Simulation summary

Formula & Symmetry & Case & experiment & Method & Remark & Result \\
\hline
tetragonal lanthanum niobate & - & - & LaNbO4 (monoclinic, C2/c): density = 5.906 g/cm³ (powder, X-ray density, XRD unit cell) & r²SCAN & - & density 5.782 g/cm³; mean distance to the nearest neighbour 1.973 Å; lattice constant a 5.406 Å; lattice constant c 11.62 Å; mean distance from the Nb site to its 4 nearest neighbours 1.867 Å \\
tetragonal Mg4NiTl & I422 & - & - & LDA & - & density of states within about 0.2 eV of the Fermi level 0.400 states/eV per atom \\
tetragonal Rb2Cd2F4BrCl & I4mm & under 2 GPa & - & GGA-PBEsol & without LO-TO splitting & highest zone-center phonon frequency 406 cm⁻¹ \\
SrZn2PtGe & I4mm & - & - & GGA-PBEsol & - & resistivity at 300 K 20 μΩ cm \\
rhombohedral zinc oxide & R3m & - & ZnO (P63mc): highest zone-centre phonon = 552 cm⁻¹ (the silent B1 mode, at 10 K, by inelastic neutron scattering, on a single crystal) & rigid-ion Morse (force field) & without LO-TO splitting & highest zone-center phonon frequency 665 cm⁻¹ \\
rhombohedral In5AlAs6 & R3 & - & - & GGA-PBEsol & - & bulk modulus 58 GPa \\
tetragonal CsSrH2F & P4/mmm & +3% (001) biaxial strain & - & CHGNet 0.3.0 (machine-learned potential) & - & energy relative to the unstrained cell 5.612 meV/atom; mean in-plane stress, positive in tension 1.318 GPa \\
orthorhombic Ti2In & Cmcm & - & - & HSE06 & - & density of states within about 0.2 eV of the Fermi level 0.508 states/eV per atom \\